Calculated properties

* InSbSe3, nanosheet, lattice parameters set to BiSbSe3 values: RPBE calculated smallest valence-to-conduction band gap at the same k-point 1.157 eV
* ScFeGe [P-62m], +1.6% uniaxial strain along [0001]: DFT (PBE) net magnetic moment μ 0.6 Bohr magnetons per atom
* PtAu3 [Pm-3m], lattice parameters set to Ru3Pt values: DFT (PBE) (remark: doubtful) bulk modulus K 478 GPa
* B2 FeSi: LAK (remark: doubtful: it includes the strain energy of another functional's geometry) E − E(P213) 15.03 meV/atom
* SnSi5C6 [Cm], +1.2% biaxial strain parallel to (001): DFT (PBEsol) electron band mass 0.30 m_e
* Hf2Zr3O10 [C2/m]: LAK electron band mass 0.97 m_e
* Au3Cu5Sn8 [Pm]: DFT (PBEsol) calculated band gap 0.0 eV
* CuAu-ordered AgInSe2 [P-4m2], -1.5% biaxial strain in the (110) plane: MACE-MPA-0+D3(BJ) (machine-learned potential) strain-induced change in total energy 0.851 meV/atom, average in-plane stress (σxx + σyy)/2 (tensile > 0) -0.336 GPa
* MgCdZnO3 [Cm], uniaxially strained by +2% along [001]: DFT-LDA V/N 13 Å³/atom
* cubic perovskite SrHfO3, at a pressure of 5 GPa: r2SCAN+SOC calculated band gap 4.3 eV; vs experiment: SrHfO3 (cubic perovskite, Pm-3m) at ambient pressure: band gap 6.1 eV
* W2S3Se [P-6m2]: rev-vdW-DF2 calculated band gap 0.5 eV
* Al3AsP2 [P3m1]: GW (G0W0 from PBE) calculated band gap 2.0 eV
* Cs2SnI6 [Fm-3m], uniaxially strained by +1% along [001]: DFT (r2SCAN) strain-induced change in total energy 0.113 meV/atom, uniaxial tensile stress (negative in compression) 0.097 GPa
* TiTaN2 [P3m1]: DFT (r2SCAN) V/N 13 Å³/atom
* coesite (SiO2) [C2/c]: HSE06@PBE calculated smallest valence-to-conduction band gap at the same k-point 7.809 eV; vs experiment: SiO2 (P42/mnm): optical gap 8.75 eV (single crystal, 290 K, optical absorption threshold)
* GeSi5 [P3m1]: hybrid DFT (HSE06) calculated smallest valence-to-conduction band gap at the same k-point 2.149 eV
* vacancy-ordered double perovskite Cs2TeI6: MACE-MPA-0 (machine-learned potential) formation energy -1.0 eV atom⁻¹
* PbGe [F-43m], at a pressure of 4 GPa: DFT (r2SCAN) D(EF) 0.108 states/eV per atom
* SnMoS3Se [P3m1]: DFT (PBEsol) (remark: doubtful: it includes the strain energy of another functional's geometry) formation energy -0.4 eV atom⁻¹
* NbZr2CN2 [P3m1]: PET-OMat-S (machine-learned potential) single-crystal elastic constant C44 164.7 GPa, Poisson's ratio from the Hill-averaged bulk and shear moduli 0.261, longitudinal acoustic velocity (polycrystalline average) 7.678 km/s, transverse wave speed cT in a polycrystalline solid 4.368 km/s, ΘD (elastic) 631.8 K
* TlNdTe2 [R-3m]: WC D(E) averaged from about 0.2 eV below to about 0.2 eV above EF 4.043 states/eV per atom, mean carrier speed at the Fermi energy 0.317 10⁵ m/s, spin polarisation in the vicinity of the Fermi level 98.72 %, largest on-site spin moment 3.224 μ_B
* LaLuTa2O8 [C2]: DFT (PBE) lattice parameter along the a axis 7.103 angstrom, lattice parameter b 11.21 angstrom, c lattice constant 5.124 angstrom, ρ 8.549 g/cm³, mean nearest-neighbour (NN) spacing 1.984 angstrom, cell angle beta (conventional cell) 130.1 degrees
* VO [R-3m], uniaxially strained by -1% along [0001]: PBEsol+U largest on-site spin moment 2.523 μ_B
* SrCd2As2 [P-3m1], biaxially strained by +2.4% in the (0001) plane, cell otherwise fixed: PET-MAD-S 1.6 (machine-learned potential) strain-induced change in total energy 11.06 meV/atom, average in-plane stress (σxx + σyy)/2 (tensile > 0) 2.708 GPa
* Zn3Al2Ge3N8 [Pm], uniaxially strained by -2.4% along [100]: DFT (PBEsol) D(E) averaged from about 0.4 eV below to about 0.4 eV above EF 0.140 states/eV per atom, strain-induced change in total energy 3.536 meV/atom, uniaxial tensile stress (negative in compression) -3.859 GPa
* FeTaS4 [P-6m2]: PBE+D3(BJ) net magnetic moment μ 0.2 Bohr magnetons per atom
* HfZrO4 [Pc], -2.4% biaxial strain in the (001) plane: HSE06@PBE calculated smallest valence-to-conduction band gap at the same k-point 6.146 eV
* C, nanosheet, ε_biax = +2% in plane: MACE-MPA-0 (machine-learned potential) strain-induced change in total energy 21.20 meV/atom, average in-plane stress (tensile positive) 6.376 N/m
* MoSSe, nanosheet: SCAN (remark: doubtful) ionization energy 5.7 eV
* In2AlP3 [P3m1]: DFT-LDA formation energy -0.3 eV atom⁻¹
* AlGa3O6 [R3], -1% biaxial strain parallel to (0001): DFT (PBE) V/N 10 Å³/atom
* SiGe9 [Imm2]: GFN1-xTB (tight binding) V/N 24 Å³/atom